Calculated properties

rock-salt AgCl (Fm-3m) | GW (G0W0 from LDA) | calculated band gap 2.35 eV [experiment: band gap = 3.2 eV (298 K)]
IrPtGeSi (Pm) | r2SCAN+rVV10 | calculated band gap 0.00 eV
HfZrTe2Se2, sheet | WC | calculated band gap 0.00 eV
TiMo3S8 (P-6m2) | r2SCAN+rVV10 | calculated band gap 0.00 eV
KFeSSe (Cc) | r²SCAN (remark: not the ground state) | calculated band gap 0.00 eV
Cd2Zn2Se3Te (Pmm2), +3.6% shear deformation between [001] and [010] | HSE06@PBE | calculated band gap 1.12 eV
Mg2Zn5O7 (R3m), +0.5% biaxial strain in the (10-10) plane | LDA | calculated band gap 0.89 eV
Na3LiBr4 (P-43m) | PBE0@PBE | calculated band gap 6.13 eV
W3GeSi5 (Cm), -1.5% uniaxial strain along [010] | PBE | calculated band gap 0.00 eV
RuCo (R-3m) | vdW-DF2 (remark: not the ground state) | calculated band gap 0.00 eV
columbite TiO2 | r²SCAN | calculated band gap 3.02 eV [experiment: TiO2 (Pbcn): optical gap = 3.18 eV (nanostructure, roughly, taken as an indirect gap, at an unstated temperature, by EELS and diffuse reflectance, on a nanocrystalline powder)]
CsGaF4 (I-4m2) | HSE06@PBE | calculated band gap 7.86 eV
Mn3Se2Te (P3m1), on the lattice of Cu3Se2Te | PBE | calculated band gap 0.00 eV
Cd3ZnS2Se2 (Pm) | PBE | calculated band gap 0.87 eV
AuAg2Sb2 (Aea2) | r²SCAN | calculated band gap 0.00 eV
SbAlPAs (P3m1) | HSE06 | calculated band gap 0.00 eV
BiSbTe3 (Cc), external pressure of 1 GPa | HSE06@PBE (remark: doubtful: the k-points may have missed a band edge, or a crossing of bands) | calculated band gap 0.37 eV
YGaN2 (P-4m2), -1.5% [001] uniaxial strain | HSE06@PBE | calculated band gap 1.46 eV
NaTi2CAs (P4mm) | HSE06 | calculated band gap 0.00 eV
TaNbP2 (Imm2), biaxially strained by +3% in the (100) plane, cell otherwise fixed | rSCAN | calculated band gap 0.00 eV
2H-AlP | HSE03 | calculated band gap 2.50 eV [experiment: AlP (phase not stated): band gap = 2.45 eV (approximate)]
TaMoS4 (P-6m2), -0.75% biaxial strain in the (0001) plane | LDA | calculated band gap 0.00 eV
NbO2 (I4_1/a), -2.4% [001] uniaxial strain | PBEsol | calculated band gap 0.00 eV [experiment: NbO2 (distorted rutile, body-centred tetragonal, I41/a): band gap = 0.85 eV (film, optical absorption)]
MgZnO2 (P-6m2) | HSE06@PBE | calculated band gap 3.02 eV [experiment: Mg0.5Zn0.5O (alloy): band gap = 4.5 eV (film, metastable solid solution)]
GeSi3 (Cm), -1.5% [100] uniaxial strain | HSE06@PBE | calculated band gap 0.93 eV
Sn2SiGe3 (P3m1), (0001) biaxial strain, ε = +1% | LDA | calculated band gap 0.00 eV
Ag2Pb (Fm-3m) | SCAN | calculated band gap 0.00 eV
NaZnHF2 (Pmmm) | mBJ | calculated band gap 5.59 eV
Mo2Se3Te (P3m1), (0001) biaxial strain, ε = +0.8% | GW (G0W0 from PBE) | calculated band gap 0.93 eV [experiment: Mo2Se3Te (alloy, P63/mmc): optical gap = 1.42 eV (1 layer, photoluminescence peak)]
CdPtAs2 (R3m), using the MgPtAs2 cell parameters | PBE | calculated band gap 0.00 eV
AlN (P6_3/mmc) | GW (G0W0 from PBEsol) | calculated band gap 3.26 eV [experiment: AlN (phase not stated): band gap = 6.0 eV (gate dielectric)]
Ta2NbCN2 (Imm2), -1% biaxial strain in the (001) plane | vdW-DF-C09 | calculated band gap 0.00 eV